Computed values

## tetragonal Re2W3Hf2 [I4/mmm]
r²SCAN results
magnetic moment: 0.00 Bohr magnetons per atom

## cubic SnSc3B [Pm-3m], compare: elements
LDA results
LDA equilibrium volume: 18.86 Å³ per atom
formation energy in the local density approximation: -0.646 eV per atom
lab value: volume 19.10 Å³/atom (diffraction)

## Li2ZrN2 [P-3m1]
HSE06 results
theoretical bandgap energy: 2.75 eV

## Sr8Fe8O23 [I4/mmm]
r2SCAN+U results
remark: the magnetic order is undecided
magnetic moment: 0.67 Bohr magnetons per atom